Calculated properties

DFT (PBEsol) gives TaV₄Mo₅ (space group P4/mmm, no. 123) a D(E) averaged from about 0.2 eV below to about 0.2 eV above EF of 0.756 states/eV per atom, a VRH shear modulus G of 73.55 GPa, a Young's modulus E in the Hill approximation of 200.4 GPa, an elastic stiffness coefficient c11 of 400.9 GPa, an elastic stiffness coefficient c12 of 165.4 GPa and an elastic stiffness coefficient c13 of 160.2 GPa.
DFT (PBEsol) gives a Ge dopant on an In site (next to 1 As and 3 Sb) in In₃AlAs₂Sb₂ (space group R3m, no. 160) (1 in every 12 substituted) (remark: doubtful) a substitution energy of 0.57 eV.
HSE06 hybrid DFT gives the (11-20) InGa₄Bi surface (space group P6/mmm, no. 191) (d_slab = 9.5 Å) a calculated Eg of 0.00 eV.
r2SCAN meta-GGA predicts that a W dopant on an In site in InGaO₃ II (1 in every 8 substituted) has a unit cell dimension a of 3.323 Å, a cell length c of 12.02 Å, a ⟨dNN⟩ (dopant site, 6-fold coordination) of 2.114 Å and an atomic volume change ΔΩ/Ω0 of -0.112 %.
DFT (PBEsol) gives a Fe dopant on a Co site (site 1 of 5) in Ru₃Ir₂Co₅ (space group P3m1, no. 156) (Fe doping level: 20%) (remark: doubtful) a cell length c of 20.44 Å and an atomic volume change ΔΩ/Ω0 of 0.628 %.
As measured, Ba2In2O5 (Ima2) has a volume of 16.97 Å³/atom (diffraction). MACE-MPA-0 (machine-learned potential) predicts that barium indium oxide (space group C2/m, no. 12) has an average volume per atom of 18.2 Å³/atom.
HSE06 hybrid DFT predicts that Ca₂BiSbO₆ (space group R-3, no. 148) has a calculated widest DOS gap near the Fermi level EF of 3.671 eV and a calculated energy of the lowest unoccupied state relative to the highest occupied state of 3.671 eV.
r2SCAN meta-GGA gives a Zn dopant on a Ge site (9-fold site) in BaPd₆Ge₄ (space group P-6m2, no. 187) (1 in every 12 substituted) a substitution energy of -0.05 eV.
N12 predicts that a sheet of 12H-CdI2 (space group P-3m1) (2 layers) has an E_vac − E_VBM of 6.09 eV.
TM predicts that the (11-20) BaZrP₂ surface (space group R-3m, no. 166) (d_slab = 3.9 Å) has an E_vac − E_VBM of 3.81 eV.
HSE06 hybrid DFT predicts that a Mn dopant on an Au site in NbAu₂ (space group P6/mmm, no. 191) (1 in every 18 substituted) (remark: doubtful) has a substitution energy of 0.11 eV.
HISS predicts that the (010) BaAu₂SnS₄ surface (space group I222, no. 23) (d_slab = 11.5 Å) has a calculated minimum direct band gap of 2.805 eV.
HSE06 hybrid DFT gives a Sn dopant on a Sb site (next to 4 Al) in GaAl₄As₂Sb₃ (space group Cm, no. 8) (1 in every 18 substituted) a calculated widest DOS gap near the Fermi level EF of 1.077 eV and a calculated energy of the lowest unoccupied state relative to the highest occupied state of 0.000 eV.
r²SCAN+D3(BJ)-ATM predicts that a S dopant on an O site in zircon (ZrSiO₄) (1 in every 32 substituted) (remark: doubtful: the cell isn't fully relaxed) has a substitution energy of 5.31 eV.
PET-MAD-S 1.6 (machine-learned potential) predicts that the (100) Lu₂TlF₇ surface (space group Cmmm, no. 65) (d_slab = 13.7 Å) has a surface energy of 0.46 J m-2.
PBEsol+DMFT gives Ir4Pt2AlCo5 (space group I4/mmm) a calculated Eg of 0.00 eV.